Task: estimate the PBEsol result for InGa₂As₂Sb in P3m1, No. 156 (remark: doubtful).
Answer: elastic modulus C44 25.33 GPa, Poisson's ratio (Hill) 0.274, empirical-model Hv 4.457 GPa, polycrystalline longitudinal elastic wave velocity vl 4.156 km/s, transverse sound velocity vt of the polycrystalline aggregate 2.319 km/s and Debye temperature derived from elastic moduli 257.8 K

Task: estimate the MACE-MPA-0 (machine-learned potential) result for Ba₂PbHf₃O₉ in P4/mmm, No. 123.
Answer: V/N 15 Å³/atom

Q: What does PBEsol give for MnFeNi₂ in Pmmm, No. 47 (+2.4% (001) biaxial strain) (remark: not the ground state)?
A: The N(E) within ~0.2 eV of EF is 1.313 states/eV per atom, the Fermi-surface average of vF is 2.265 10⁵ m/s, the spin polarization near the Fermi level is 35.23 %, the maximum site-projected spin moment is 2.339 μB, the strain energy Es is 16.09 meV per atom and the mean biaxial stress (tension positive) is 9.289 GPa.

Task: estimate the revPBE result for a 2D sheet of WMoO₆ (remark: doubtful).
Answer: CBM depth below vacuum 6.9 eV

Task: estimate the PBEsol result for Ta₃SbO₁₀ in P4mm, No. 99.
Answer: lattice parameter a 5.269 Å, c-axis lattice parameter 9.410 Å, density 5.242 g/cm³ and average nearest-neighbor distance ⟨dNN⟩ 1.902 Å

Q: What does r2SCAN give for PdPt₃ in Pm3̄m, No. 221 (+3.6% shear, axes [110] and [001])?
A: The N(E) within ~0.2 eV of EF is 1.699 states/eV per atom, the strain energy Es is 4.462 meV per atom and the shear stress component is 2.652 GPa.

Task: estimate the PBEsol result for double perovskite Ba₂CoWO₆ (+0.75% (001) biaxial strain).
Answer: density 7.847 g/cm³, average nearest-neighbor distance ⟨dNN⟩ 2.128 Å, min. Ba–1NN distance 2.835 Å, first-shell Ba bond distance (max.) 2.858 Å and strain along the (001) plane normal -0.876 %

Task: estimate the MACE-MPA-0 (machine-learned potential) result for CuAu-ordered GaInP₂ in P4̄m2, No. 115.
Answer: V/N 24 Å³/atom

Q: What does TPSS give for SnGe₃S₄ in Cm, No. 8?
A: The hole effective mass mh* harmonically averaged over directions is 0.241 m_0.

Q: What does B3LYP give for Pb2PNbO6 in Pmm2 (on the lattice of Pb2AsNbO6)?
A: The computed VBM–CBM gap is 1.3 eV.

Experiment gives unstrained WS2 (P63/mmc) a band gap of 1.35 eV (indirect, bulk).
Q: What does PBE0 give for tungsten(IV) sulfide (WS₂) in P6₃/mmc, No. 194 (lattice fixed to that of WSe₂)?
A: The computed VBM–CBM gap is 1.9 eV.

Task: estimate the PET-OMat-S (machine-learned potential) result for Ti₆Co₃Al₇ in Pmm2, No. 25 (+2.4% shear, axes [100] and [010]).
Answer: strain energy Es 2.687 meV per atom and shear stress component 2.442 GPa

As measured, MgZnO2 (alloy, P63mc) has a band gap of 4.5 eV (film).
Q: What does GW (G₀W₀@PBE) give for MgZnO₂ in P3m1, No. 156 (pressurized to 10 GPa)?
A: The computed VBM–CBM gap is 3.7 eV.

In the lab, GaP (F-43m) shows a band gap of 2.26 eV (approximate).
Q: What does r2SCAN give for gallium monophosphide (GaP)?
A: The computed VBM–CBM gap is 1.8 eV.

Task: estimate the TPSS result for Hg₂AsBr in P3m1, No. 156 (lattice fixed to that of Hg₂AsCl).
Answer: N(E) within ~0.2 eV of EF 0.257 states/eV per atom and Fermi-surface average of vF 7.167 10⁵ m/s

Q: What does PBE give for MgHfZr2 in Pmm2 (at 8 GPa)?
A: The computed VBM–CBM gap is 0.0 eV.

Q: What does PBEsol give for MgCdZnO₃ in P2₁, No. 4 (+3% (001) biaxial strain) (remark: doubtful: it relaxed to a cell whose proportions differ from the given one's by over 8%)?
A: The V/N is 13 Å³/atom.

Q: What does PBEsol give for L10 PtFe in P4/mmm, No. 123 (-3% (110) biaxial strain) (remark: not the ground state)?
A: The strain along the (110) plane normal is 3.417 %.

Q: What does PET-OMat-S+D3(BJ) (machine-learned potential) give for a 2D sheet of SnZrF₆ (biaxially strained in plane by -0.5%)?
A: The strain energy Es is 0.260 meV per atom and the mean in-plane 2D stress (positive = tensile) is -0.320 N/m.

Task: estimate the PBE result for NdGeSi in Imma (-1.5% biaxial strain in the (001) plane).
Answer: maximum site-projected spin moment 3.079 μB and mean biaxial stress (tension positive) -0.545 GPa

Task: estimate the PBEsol result for cobalt monoaluminide (CoAl) in R3̄m, No. 166 (spin-polarized, FM).
Answer: magnetic moment 0.3 μB per atom

Q: What does PBE give for SnGeSi2O8 in Pm (+1% biaxial strain in the (010) plane)?
A: The first-shell O bond distance (max.) is 2.139 Å and the strain along the (010) plane normal is -0.599 %.

Q: What does PBE give for YInN2 in P4/nmm (remark: without LO-TO splitting)?
A: The highest-frequency Γ mode without LO–TO splitting is 579 cm^-1.

In experiments on InSb (F-43m), the volume is 34.12 Å³/atom (diffraction).
Q: What does PET-OMat-S (machine-learned potential) give for wurtzite indium monoantimonide in P6₃mc, No. 186?
A: The V/N is 37 Å³/atom.

Q: What does PBE give for Cu₂BrI in R3m, No. 160?
A: The V/N is 26 Å³/atom.

Task: estimate the PBE result for HfZr₂TiO₈ in I4̄2m, No. 121 (+1.6% strain along the [001] axis, no transverse cell relaxation) (remark: doubtful).
Answer: electron effective mass m* 3.00 m_0

Task: estimate the PBE0@PBE result for a 2D sheet of ZrSn₂PtSe₈ (biaxially strained in plane by +1.5%).
Answer: computed VBM–CBM gap 1.6 eV

Task: estimate the LDA result for AlBAs₂ in R3m, No. 160.
Answer: density 4.368 g/cm³, average nearest-neighbor distance ⟨dNN⟩ 2.166 Å, lattice parameter a 3.655 Å, c-axis lattice parameter 18.50 Å and average As-site bond length (first coordination sphere) 2.225 Å

Q: What does GFN1-xTB (tight binding) give for GaPt₇ in Fm3̄m, No. 225 (remark: without LO-TO splitting)?
A: The highest-frequency Γ mode without LO–TO splitting is 167 cm^-1.

Task: estimate the PBE+U result for LiCuV₂O₄ in Imma, No. 74.
Answer: maximum site-projected spin moment 2.380 μB

In the lab, LaLuO3 (perovskite, Pnma) shows an optical gap of 5.6 eV.
Q: What does PBE give for LaLuO3 in I4/mcm?
A: The computed Eg (direct) is 2.284 eV.

Q: What does PET-MAD-S 1.6 (machine-learned potential) give for InB₃Sb₄ in P4̄3m, No. 215?
A: The formation enthalpy is 0.4 eV atom⁻¹.